compound, space group, system, experimental value, theory, remark, result
ZnPSe3, R-3, -, -, HSE06+D3, -, cell volume per atom 23 Å3/atom
rock-salt SnTe, Fm-3m, uniaxial strain ∥ [110]: +2%, -, HISS+SOC, -, total energy per atom referenced to zero strain -0.892 meV atom⁻¹; uniaxial normal stress (compression negative) 0.726 GPa
Co3Zn, P-6m2, -, -, MVS, -, mean density of states in a window of roughly ±0.2 eV centred on E_F 0.918 states/eV per atom; Fermi velocity averaged over the Fermi surface 2.591 10⁵ m/s; spin polarization P close to the Fermi level -71.48 %; largest atomic spin magnetic moment 1.844 μ_B
AuInTe4, C2/m, +3% biaxial strain in the (001) plane, -, r²SCAN, doubtful: the cell's symmetry or starting geometry may have kept it from a lower structure, lowest optical-branch frequency at the BZ center (negative for an imaginary mode) -65.54 cm-1
SrSi2-type BaSi2, -, -, "BaSi2 (orthorhombic, Pnma): highest zone-centre phonon 486 cm⁻¹ (film, Raman microscopy)", DFT-LDA, without LO-TO splitting, highest Γ-point phonon frequency 376 cm-1
Zn2PbO4, Cmmm, -, -, MACE-MPA-0 (machine-learned potential), -, bulk modulus 129 GPa
SrBePH, P3m1, -, -, MACE-MPA-0 (machine-learned potential), -, G_VRH 47.43 GPa; Young's modulus (Voigt–Reuss–Hill average) 114.4 GPa; elastic stiffness coefficient c11 154.5 GPa; elastic stiffness coefficient c12 41.23 GPa; elastic stiffness coefficient c13 29.16 GPa; elastic stiffness coefficient c33 94.18 GPa
Sr6Bi3I2Br, C2/m, -, -, r²SCAN, -, E_form -1.6 eV/atom
K4ZnP2, R-3m, -, -, evGW0@r²SCAN, -, calculated lowest direct bandgap 2.422 eV
RbNaZnS2, C2/c, -, -, SevenNet-0 (machine-learned potential), -, cell volume per atom 26 Å3/atom
Al4NPAs2, Pm, -, -, HSE, -, calculated lowest direct bandgap 0.427 eV
Pt8NiPd, P4/m, "biaxial ε_∥ = +0.8%, (001) plane", -, GGA-PBEsol, without LO-TO splitting, highest Γ-point phonon frequency 205 cm-1
SrHgO2, P63/mmc, -, -, r²SCAN, -, ε(0) 7
MgAuZn2Se4, I-42m, -, -, r²SCAN, -, volumetric mass density 5.720 g cm⁻³; mean distance to the closest neighbouring atom 2.479 angstrom; length of lattice vector a 5.630 angstrom; lattice parameter c 12.23 angstrom; mean distance between the gold site and the 4 closest atoms 2.581 angstrom
Ta3In, P63/mmc, -, -, mBEEF, -, mean density of states in a window of roughly ±0.2 eV centred on E_F 1.178 states/eV per atom
Sc3Ru3Ge2Si, P-62m, -, -, r²SCAN, -, ab-plane electron-phonon resistivity at 300 K 982.0 μΩ cm; c-axis resistivity due to electron-phonon scattering at 300 K 29.42 μΩ cm; EPC constant λ 0.352; electronic mean free path ℓ at 300 K 3.755 nm
Lu2ZnIn, P4/mmm, -, -, r²SCAN, -, cell volume per atom 23 Å3/atom
TiRhP, P-62m, -, -, HSE, doubtful: it includes the strain energy of another functional's geometry, E_form -1.3 eV/atom
Sc6SnSi2Te3, C2/m, -, -, HSE, -, cell volume per atom 24 Å3/atom
Ti2CoH2, I4/mmm, -, -, r²SCAN, without LO-TO splitting, highest Γ-point phonon frequency 1316 cm-1
Mn3Si, Pm-3m, -, -, SevenNet-0 (machine-learned potential), -, G_VRH 24.00 GPa; Young's modulus (Voigt–Reuss–Hill average) 67.77 GPa; elastic stiffness coefficient c11 139.7 GPa; elastic stiffness coefficient c12 122.6 GPa; elastic stiffness coefficient c44 46.40 GPa; ν_VRH 0.412
LiCd2AlSe4, I-4, at p = 8 GPa, -, r²SCAN, without LO-TO splitting, highest Γ-point phonon frequency 482 cm-1
BaLa2SnO6, R3, with the lattice vectors of SrLa2SnO6, -, MACE-MPA-0 (machine-learned potential), without LO-TO splitting, highest Γ-point phonon frequency 578 cm-1
HfTiO4, I41md, -, -, TPSSh, -, calculated lowest direct bandgap 3.559 eV
BaIrRhO6, P312, +0.5% uniaxial strain along [0001], -, SevenNet-0 (machine-learned potential), -, total energy per atom referenced to zero strain 0.071 meV atom⁻¹; uniaxial normal stress (compression negative) 0.308 GPa
W3Mn, Cmmm, -, -, r²SCAN, -, cell volume per atom 15 Å3/atom
Al2InGa2As5, Cm, "biaxial ε_∥ = +1.2%, (010) plane", -, r²SCAN, -, calculated lowest direct bandgap 1.009 eV
InS, R-3m, -, "InS (Pnnm): highest zone-centre phonon 317.6 cm⁻¹ (single crystal, 300 K, Raman scattering)", rev-vdW-DF2, without LO-TO splitting, highest Γ-point phonon frequency 283 cm-1
Be4CdZn3Se8, P3m1, -, -, PET-MAD-S 1.6 (machine-learned potential), -, G_VRH 34.25 GPa; Young's modulus (Voigt–Reuss–Hill average) 87.18 GPa; elastic stiffness coefficient c11 107.0 GPa; elastic stiffness coefficient c12 42.17 GPa; elastic stiffness coefficient c13 32.59 GPa; elastic stiffness coefficient c33 149.7 GPa
Ti2WCu, P4/mmm, -, -, GGA-PBEsol, -, bulk modulus 163 GPa
Pt2Ni4AlGe5, I4/mmm, -, -, HSE, -, cell volume per atom 13 Å3/atom
YScSi2, Amm2, -, -, r²SCAN, without LO-TO splitting, highest Γ-point phonon frequency 368 cm-1